Calculated properties

Al2InScN4 in I-4, neutral N vacancy, 32 atoms/cell
functional: LDA
remark: doubtful
calculated width of the largest electronic gap close to E_F: 1.328 eV

SnGeSi14 in P-42m, Ga-for-Si substitution (site 5 of 5), 1 out of 28
functional: PBE0
calculated width of the largest electronic gap close to E_F: 0.471 eV
calculated E_LUMO − E_HOMO: 0.000 eV

α-trisilicon tetranitride in P31c, neutral native Si interstitial, 28 atoms/cell
functional: LDA
calculated width of the largest electronic gap close to E_F: 1.891 eV
calculated E_LUMO − E_HOMO: 0.707 eV
lab value: undoped Si3N4 (P31c): optical gap = 5.6 eV (powder, diffuse reflectance edge)

HfPbBa2O6 in Fm-3m, Ta-for-Pb substitution, 1 out of 4
functional: PBEsol
calculated width of the largest electronic gap close to E_F: 2.165 eV
calculated E_LUMO − E_HOMO: 0.000 eV

RbCsO6Cl2 in R3m, Te-for-Cl substitution (site 2 of 2), 1 out of 6
functional: PBE
calculated width of the largest electronic gap close to E_F: 4.043 eV
calculated E_LUMO − E_HOMO: 0.629 eV

VS2O8 in R3
functional: HSE06
remark: doubtful
calculated width of the largest electronic gap close to E_F: 1.159 eV

Mo3WS8 in Pmm2, Sb-for-S substitution (site 1 of 4), 1 out of 16
functional: r2SCAN+D3(BJ)
remark: doubtful: the moment doesn't fit the electron count, so bands are partly filled on this k-mesh
calculated width of the largest electronic gap close to E_F: 0.780 eV
calculated E_LUMO − E_HOMO: 0.000 eV

ZnCd3S2Se2 in R3m
functional: PBEsol
calculated width of the largest electronic gap close to E_F: 0.691 eV
calculated E_LUMO − E_HOMO: 0.691 eV

AlGaIn2O6 in P-6m2, neutral O vacancy (next to 1 Ga and 3 In), 30 atoms/cell
functional: PBEsol
calculated width of the largest electronic gap close to E_F: 0.669 eV
calculated E_LUMO − E_HOMO: 0.450 eV

Sb2Se2Te in R3m
functional: PBE+D3(BJ)
calculated width of the largest electronic gap close to E_F: 0.294 eV
calculated E_LUMO − E_HOMO: 0.294 eV

Zn2SeS in P3m1, neutral S vacancy (site 2 of 2), 32 atoms/cell
functional: HSE06@PBE
calculated width of the largest electronic gap close to E_F: 2.305 eV
calculated E_LUMO − E_HOMO: 2.305 eV

rutile GeO2 in P42/mnm, neutral O vacancy, 24-atom cell
functional: HSE06@PBE
calculated width of the largest electronic gap close to E_F: 2.203 eV
calculated E_LUMO − E_HOMO: 2.203 eV
lab value: undoped GeO2 (rutile, P42/mnm): band gap = 4.68 eV (10 K, optical absorption)

Li6GeMoO8 in P2
functional: PBE
calculated width of the largest electronic gap close to E_F: 2.314 eV
calculated E_LUMO − E_HOMO: 2.314 eV

InGaAlSb3 in Imm2, neutral In-on-Ga antisite, 30-atom cell
functional: B3LYP
calculated width of the largest electronic gap close to E_F: 1.549 eV
calculated E_LUMO − E_HOMO: 1.549 eV

ScAlO3 in R32, In substituting for Sc, 1 in 8
functional: HSE06
calculated width of the largest electronic gap close to E_F: 6.401 eV
calculated E_LUMO − E_HOMO: 6.401 eV

Cd2AsP3 in C2
functional: HSE06
calculated width of the largest electronic gap close to E_F: 1.434 eV
calculated E_LUMO − E_HOMO: 1.434 eV

YLiSe2 in R-3m
functional: HSE03
calculated width of the largest electronic gap close to E_F: 2.205 eV
calculated E_LUMO − E_HOMO: 2.205 eV

Ca3PI3 in Pm-3m, neutral I on the P site, 28 atoms/cell
functional: LDA
calculated width of the largest electronic gap close to E_F: 1.697 eV
calculated E_LUMO − E_HOMO: 0.000 eV

PdNa2C2 in P-3m1, P-for-C substitution, 1 out of 12
functional: r²SCAN
calculated width of the largest electronic gap close to E_F: 0.750 eV
calculated E_LUMO − E_HOMO: 0.000 eV
lab value: undoped PdNa2C2 (P-3m1): smallest direct gap = 2.09 eV (powder, diffuse reflectance)

InAs in I-4m2, under -3% of biaxial strain in the (001) plane
functional: HSE06+D3(BJ)-ATM
calculated width of the largest electronic gap close to E_F: 0.444 eV
calculated E_LUMO − E_HOMO: 0.444 eV
lab value: unstrained InAs (zinc blende, F-43m): band gap = 0.42 eV

zinc-blende aluminium antimonide, Ge-for-Sb substitution, 1 out of 16
functional: r²SCAN
calculated width of the largest electronic gap close to E_F: 1.403 eV
calculated E_LUMO − E_HOMO: 0.000 eV
lab value: undoped AlSb (F-43m): band gap = 1.62 eV (300 K)

InGa5N6 in Pm, C substituting for N (site 6 of 6), 16.7% C
functional: r2SCAN+D3(BJ)
calculated width of the largest electronic gap close to E_F: 0.704 eV
calculated E_LUMO − E_HOMO: 0.000 eV

Y2GeSiO7 in Cm
functional: HSE06@PBE
calculated width of the largest electronic gap close to E_F: 6.115 eV
calculated E_LUMO − E_HOMO: 6.115 eV

zinc-blende BeSe in F-43m, Te substituting for Se, 1 in 27
functional: optB86b-vdW
calculated width of the largest electronic gap close to E_F: 2.527 eV
calculated E_LUMO − E_HOMO: 2.527 eV
lab value: undoped BeSe (F-43m): band gap = 4.2 eV

MoWS3Te in P3m1
functional: HSE06@PBE
calculated width of the largest electronic gap close to E_F: 0.915 eV
calculated E_LUMO − E_HOMO: 0.915 eV

Si3Ge3N8 in Pm, C-for-N substitution (site 5 of 8), C doping level: 12.5%
functional: PBE0@PBE
remark: doubtful
calculated width of the largest electronic gap close to E_F: 2.104 eV

AlSc2N3 in P-3m1, neutral N vacancy (next to 6 Sc), 24 atoms/cell
functional: r²SCAN
calculated width of the largest electronic gap close to E_F: 0.529 eV
calculated E_LUMO − E_HOMO: 0.000 eV

rutile tin(IV) oxide in P42/mnm
functional: AM05
calculated width of the largest electronic gap close to E_F: 0.971 eV
calculated E_LUMO − E_HOMO: 0.971 eV
lab value: band gap = 3.5 eV (rutile)

Ga4AlPAs4 in P1
functional: HSE06
calculated width of the largest electronic gap close to E_F: 1.413 eV
calculated E_LUMO − E_HOMO: 1.413 eV

CdZn2Se3 in P3m1
functional: PBE+D4+U
calculated width of the largest electronic gap close to E_F: 0.822 eV
calculated E_LUMO − E_HOMO: 0.822 eV

MoSeTe in P63mc
functional: LDA
calculated width of the largest electronic gap close to E_F: 0.629 eV
calculated E_LUMO − E_HOMO: 0.629 eV

GeSi5N8 in Pm, S-for-N substitution (site 3 of 8), 1 out of 16
functional: PBE0@PBE
remark: doubtful
calculated width of the largest electronic gap close to E_F: 2.273 eV